First-principles data

Compound; Symmetry; Case; Functional; Remark; Result; experimental value
alpha-Si₃N₄; P31c, no. 159; +1.5% equibiaxial strain in (112̄0); r2SCAN; -; "lowest Γ-point phonon frequency excluding acoustic modes (imaginary reported as negative) 206.5 cm⁻¹; average high-frequency dielectric constant 4.045; directionally averaged long-wavelength refractive index 2.011"; "unstrained Si3N4 (P63/m): electronic permittivity 4; unstrained Si3N4 (α, P31c): refractive index 2.1 (single crystal)"
Tl₂AgRhH₆; P3̄m1, no. 164; -; HSE06; -; computed energy gap 2.3 eV; -
Ti₄C₂SbAs; P6̄m2, no. 187; -; PBEsol; without LO-TO splitting; highest optical phonon frequency at Γ 602 cm⁻¹; -
Na₂CaHfTe₄; P2/m, no. 10; -; WC; doubtful: the gap is so narrow that the bands may be inverted; harmonic mean of the directional hole effective masses 0.250 m₀; -
CaO; P63/mmc; -; r2SCAN; -; atomic volume 14 A^3/atom; CaO (Fm-3m): volume 13.95 Å³/atom (298 K, diffraction)
TaIrSi; F-43m; -1.5% biaxial strain in the (001) plane; WC; -; atomic volume 17 A^3/atom; unstrained TaIrSi (Pnma): volume 14.64 Å³/atom (diffraction)
Y₂ZnAl; Imm2, no. 44; -; r2SCAN; -; "crystallographic density D_x 4.849 g/cm³; avg. NN distance r_NN 2.835 Å; a 3.615 Å; lattice constant b 4.875 Å; c lattice constant 10.50 Å; minimum pair distance r_min around Zn sites 2.590 Å"; -
WPd₄; I4/m, no. 87; -; HSE06; -; lowest Γ-point phonon frequency excluding acoustic modes (imaginary reported as negative) 113.4 cm⁻¹; -
Sr₂ZnO₂I₂; C2/m, no. 12; -; AM05; -; lowest Γ-point phonon frequency excluding acoustic modes (imaginary reported as negative) 52.36 cm⁻¹; -
TaNbSb₂O₁₀; Amm2, no. 38; -; r2SCAN; -; static k value 11; -
Ti₃Pd₅; P4/mmm, no. 123; +1.6% equibiaxial strain in (110); r2SCAN; -; "a 3.281 Å; c lattice constant 11.63 Å; crystallographic density D_x 8.965 g/cm³; avg. NN distance r_NN 2.645 Å; smallest first-neighbour distance of titanium 2.589 Å; longest Ti bond length in the first coordination shell 3.281 Å"; unstrained Ti3Pd5 (tetragonal tP8, P4/mmm): a = 3.263, c = 11.436 Å
VMoP₂; P3̄m1, no. 164; -; HSE06; -; computed energy gap 0.0 eV; -
Ta₂Si; I4/mcm, no. 140; +1.2% equibiaxial strain in (110); r2SCAN; -; lowest Γ-point phonon frequency excluding acoustic modes (imaginary reported as negative) 102.8 cm⁻¹; -
MgSn₄Se₅; R3̄m, no. 166; +1% equibiaxial strain in (0001); r2SCAN+SOC; doubtful: the gap is so narrow that the bands may be crossed or inverted; computed minimum direct band gap 0.115 eV; -
LaInSi2; P-3m1; -; optPBE-vdW; -; atomic volume 24 A^3/atom; -
Cd₂BeSeTe₂; P3m1, no. 156; -; r2SCAN; -; computed minimum direct band gap 1.020 eV; -
LaAu₂Sn₂; P2₁/m, no. 11; -; TPSS; doubtful: it includes the strain energy of another functional's geometry; formation energy -0.6 eV/atom; -
PdCu₃; Cmcm, no. 63; -; r2SCAN+SOC; -; electronic density of states near the Fermi level (within about 0.2 eV) 0.313 states/eV per atom; -
Ti₃W₅; Cmmm, no. 65; -; r2SCAN; -; ρ(300 K) 21 uOhm cm; -
Ra3SrO4; Cmmm; -; HSE06; -; computed energy gap 3.1 eV; -
Al2S2Se; Imm2; -; PBEsol+D3(BJ); -; computed energy gap 1.1 eV; -
Ir4P4Te3S; R3; +1.5% biaxial strain in the (0001) plane; r2SCAN; without LO-TO splitting; highest optical phonon frequency at Γ 393 cm⁻¹; -
Mg₂SO; Cmmm, no. 65; -; HSE06; -; computed energy gap 3.3 eV; -
BaSrO₈; C2, no. 5; -; PBEsol; -; "longitudinal sound speed in the polycrystalline material 4.255 km s⁻¹; transverse acoustic velocity v_T in polycrystalline form 1.976 km s⁻¹; Θ_D (elastic) 282.1 K"; -
AgCu2InS4; I-42m; -; r2SCAN; -; electronic density of states near the Fermi level (within about 0.2 eV) 0.690 states/eV per atom; -
NaAlAsH; P6₃mc, no. 186; uniaxial strain ε = -2% along [112̄0]; WC; -; atomic volume 18 A^3/atom; -
IrPt₃Rh₄; R3̄m, no. 166; -; r2SCAN+SOC; -; computed energy gap 0.0 eV; -
AlB₃P₄; Cm, no. 8; +1.6% equibiaxial strain in (010); PBEsol on HSE06 bands + spin-orbit coupling; doubtful; "μ_h (300 K, directional average) 710.0 cm²/(V s); 300 K average hole mobility in the plane of the applied strain 301.7 cm²/(V s); hole mobility μ_h normal to the plane of strain at 300 K 1526 cm²/(V s)"; -
CsBrF₂; Pnnm, no. 58; -; HSE06; -; computed energy gap 5.2 eV; -
trigonal Se; -; -0.8% equibiaxial strain in (112̄0); rMGGAC; -; computed minimum direct band gap 1.846 eV; unstrained Se (P3221): smallest direct gap 1.95 eV (at an unstated temperature)
CoNi; R3̄m, no. 166; -; TM; -; atomic volume 10 A^3/atom; -
Zr₂Ru₃Sn; P3̄m1, no. 164; -; r2SCAN; doubtful: the gap is so narrow that the bands may be inverted; harmonic mean of the directional hole effective masses 0.145 m₀; -